Simulation summary

formula  space group  case  functional  remark  result  observed
K2TeS3  P21/c  -  HSE06  -  lattice thermal conductivity in its best direction at 300 K by the Boltzmann equation in HSE06 0.69 W/(m K)  -
tetragonal InAlP2 (indium aluminum phosphide)  No. 115  -  HSE06  -  lattice thermal conductivity in its best direction at 300 K by the Boltzmann equation in HSE06 44.04 W/(m K)  -
orthorhombic zinc monoarsenide  No. 61  -  HSE06  -  lattice thermal conductivity in its best direction at 300 K by the Boltzmann equation in HSE06 3.45 W/(m K); rise in the lattice thermal conductivity in HSE06 at 300 K with one isotope of each element 0.58 %  -
monoclinic strontium dialuminate  No. 15  temperature: 300  HSE06  -  lattice thermal conductivity in its best direction at 300 K by the Boltzmann equation in HSE06 10.55 W/(m K); mean lattice thermal conductivity with one isotope of each element at 300 K by the Boltzmann equation in HSE06 8.21 W/(m K); share of the heat-carrying phonons' scattering that is by four-phonon collisions at 300 K by the Boltzmann equation in HSE06 5.3 %; free path beyond which half of the heat is carried at 300 K by the Boltzmann equation in HSE06 50.9 nm; lattice thermal conductivity along a at 300 K by the Boltzmann equation in HSE06 6.95 W/(m K); lattice thermal conductivity along b at 300 K by the Boltzmann equation in HSE06 7.11 W/(m K)  -
hexagonal Sc2O2Se  No. 194  -  HSE06  -  lattice thermal conductivity in its best direction at 300 K by the Boltzmann equation in HSE06 13.00 W/(m K)  -
rhombohedral LuBiTe3 (lutetium bismuth telluride)  No. 160  temperature: 300  HSE06+D3  -  lattice thermal conductivity in its best direction at 300 K by the Boltzmann equation in HSE06 3.26 W/(m K); mean lattice thermal conductivity with one isotope of each element at 300 K by the Boltzmann equation in HSE06 2.79 W/(m K); share of the heat-carrying phonons' scattering that is by four-phonon collisions at 300 K by the Boltzmann equation in HSE06 6.9 %; free path beyond which half of the heat is carried at 300 K by the Boltzmann equation in HSE06 37.8 nm; lattice thermal conductivity along a at 300 K by the Boltzmann equation in HSE06 3.26 W/(m K); lattice thermal conductivity along b at 300 K by the Boltzmann equation in HSE06 3.26 W/(m K)  -
trigonal Mg2CdO3 (magnesium cadmium oxide)  No. 164  -  HSE06  -  lattice thermal conductivity in its best direction at 300 K by the Boltzmann equation in HSE06 10.78 W/(m K)  -
tetragonal MgAg2SiTe4  No. 121  temperature: 300  HSE06  -  lattice thermal conductivity in its best direction at 300 K by the Boltzmann equation in HSE06 1.49 W/(m K); mean lattice thermal conductivity with one isotope of each element at 300 K by the Boltzmann equation in HSE06 1.42 W/(m K); share of the heat-carrying phonons' scattering that is by four-phonon collisions at 300 K by the Boltzmann equation in HSE06 24.7 %; free path beyond which half of the heat is carried at 300 K by the Boltzmann equation in HSE06 40.4 nm; lattice thermal conductivity along a at 300 K by the Boltzmann equation in HSE06 1.49 W/(m K); lattice thermal conductivity along b at 300 K by the Boltzmann equation in HSE06 1.49 W/(m K)  -
smithsonite (zinc carbonate)  -  temperature: 300  HSE06  -  lattice thermal conductivity in its best direction at 300 K by the Boltzmann equation in HSE06 4.33 W/(m K); mean lattice thermal conductivity with one isotope of each element at 300 K by the Boltzmann equation in HSE06 4.31 W/(m K); share of the heat-carrying phonons' scattering that is by four-phonon collisions at 300 K by the Boltzmann equation in HSE06 9.4 %; free path beyond which half of the heat is carried at 300 K by the Boltzmann equation in HSE06 10.3 nm; lattice thermal conductivity along a at 300 K by the Boltzmann equation in HSE06 4.19 W/(m K); lattice thermal conductivity along b at 300 K by the Boltzmann equation in HSE06 4.19 W/(m K)  thermal conductivity = 3.47 W/(m K) (polycrystal, 308 K, Birch-type apparatus on machined disks)
orthorhombic MgGeN2  Pna21  -  HSE06  -  lattice thermal conductivity in its best direction at 300 K by the Boltzmann equation in HSE06 69.41 W/(m K)  -
orthorhombic bismuth metasilicate  No. 36  -  HSE06  -  lattice thermal conductivity in its best direction at 300 K by the Boltzmann equation in HSE06 3.08 W/(m K)  -
trigonal Tm6MnSn2S14 (thulium manganese tin sulfide)  No. 143  temperature: 300  HSE06  without scattering by spins  lattice thermal conductivity in its best direction at 300 K by the Boltzmann equation in HSE06 1.09 W/(m K); mean lattice thermal conductivity with one isotope of each element at 300 K by the Boltzmann equation in HSE06 0.87 W/(m K); lattice thermal conductivity along a at 300 K by the Boltzmann equation in HSE06 0.75 W/(m K); lattice thermal conductivity along b at 300 K by the Boltzmann equation in HSE06 0.75 W/(m K); lattice thermal conductivity along c at 300 K by the Boltzmann equation in HSE06 1.09 W/(m K)  -
monoclinic tungsten trioxide  No. 14  temperature: 300  HSE06  -  lattice thermal conductivity in its best direction at 300 K by the Boltzmann equation in HSE06 13.54 W/(m K); mean lattice thermal conductivity with one isotope of each element at 300 K by the Boltzmann equation in HSE06 9.16 W/(m K); share of the heat-carrying phonons' scattering that is by four-phonon collisions at 300 K by the Boltzmann equation in HSE06 10.1 %; free path beyond which half of the heat is carried at 300 K by the Boltzmann equation in HSE06 8.1 nm; lattice thermal conductivity along a at 300 K by the Boltzmann equation in HSE06 13.54 W/(m K); lattice thermal conductivity along b at 300 K by the Boltzmann equation in HSE06 5.93 W/(m K)  -
rhombohedral magnesium zirconate  No. 161  temperature: 300  HSE06  -  lattice thermal conductivity in its best direction at 300 K by the Boltzmann equation in HSE06 11.12 W/(m K); mean lattice thermal conductivity with one isotope of each element at 300 K by the Boltzmann equation in HSE06 10.44 W/(m K); share of the heat-carrying phonons' scattering that is by four-phonon collisions at 300 K by the Boltzmann equation in HSE06 3.7 %; free path beyond which half of the heat is carried at 300 K by the Boltzmann equation in HSE06 47.2 nm; lattice thermal conductivity along a at 300 K by the Boltzmann equation in HSE06 9.89 W/(m K); lattice thermal conductivity along b at 300 K by the Boltzmann equation in HSE06 9.89 W/(m K)  -
orthorhombic InCuSeS  No. 24  -  HSE06  -  lattice thermal conductivity in its best direction at 300 K by the Boltzmann equation in HSE06 5.77 W/(m K)  -
TlPt2Se3  P-3m1  -  HSE06  -  lattice thermal conductivity in its best direction at 300 K by the Boltzmann equation in HSE06 3.26 W/(m K)  -